With DFT (PBEsol), we obtain for O5 Sb1 Sr1 V1 (space group P$\bar{1}$) (under biaxial strain of -1% in the (100) plane) a calculated E$_{gap}$ of 1.97 eV.
With SevenNet-l3i5 (machine-learned potential), we obtain for Ca3 O3 Ta2 Te4 (space group P6$_3$) a c$_{44}$ of 11.93 GPa, a Voigt-Reuss-Hill Poisson ratio ν$_{VRH}$ of 0.367, a polycrystalline longitudinal elastic wave velocity v$_l$ of 3.082 km/s, a polycrystalline shear wave velocity of 1.413 km/s and a Debye temperature derived from elastic moduli of 164.6 K.
With DFT (PBEsol), we obtain for B6 Co21 Mn2 (space group Fm$\bar{3}$m) (under an applied pressure of 3 GPa) a mean atomic volume of 9.2 Å3/atom.
Calculations on C2 N1 Nb3 (space group Immm) with PET-OMAD-S (machine-learned potential) (remark: without LO-TO splitting) yield a highest optical phonon frequency at Γ of 637 cm⁻¹.
With r2SCAN meta-GGA, we obtain for wurtz-stannite Ag$_2$HgGeS$_4$ a calculated E$_{gap}$ of 0.62 eV.
Calculations on S3 Se3 V2 Zn2 (space group Pm) with PBEsol+SOC yield a N(E) within ~0.2 eV of E$_F$ of 0.512 states/eV per atom, a largest atomic spin magnetic moment of 1.285 μB and a largest magnitude of the atomic orbital moment μ$_L$ of 0.025 μB.
With r2SCAN meta-GGA, we obtain for bcc tin (under an applied pressure of 3 GPa) a calculated E$_{gap}$ of 0.00 eV. Experimentally, Sn (Fd-3m) at ambient pressure has a band gap of 0 eV (at an unstated temperature).
With GW (G0W0 from PBEsol), we obtain for c-hafnium(IV) nitride ((110)-plane biaxial strain: +3%, cell clamped out of plane) a calculated E$_{gap}$ of 1.73 eV. In the lab, unstrained Hf3N4 (cubic (c-Hf3N4), I-43d) shows a band gap of 1.8 eV.
Calculations on Br4 Ge1 Pb1 (space group C2/m) with r2SCAN+rVV10 yield a mean atomic volume of 32.2 Å3/atom.
With DFT (PBEsol), we obtain for ZnWSe4 (space group P21212) a mass density of 7.109 g/cc and an average nearest-neighbour interatomic distance of 2.432 Å.
Calculations on Co5GaAl4 (space group P4/mmm) with HSE06 hybrid DFT yield a c$_{33}$ of 373.0 GPa, a c$_{44}$ of 159.8 GPa, a Voigt-Reuss-Hill Poisson ratio ν$_{VRH}$ of 0.213, a polycrystalline longitudinal elastic wave velocity v$_l$ of 7.529 km/s, a polycrystalline shear wave velocity of 4.544 km/s and a Debye temperature derived from elastic moduli of 669.4 K.
Calculations on SrPbF6 (space group R-3) with PET-MAD-S 1.6+D3(BJ) (machine-learned potential) (remark: without LO-TO splitting) yield a highest optical phonon frequency at Γ of 526 cm⁻¹.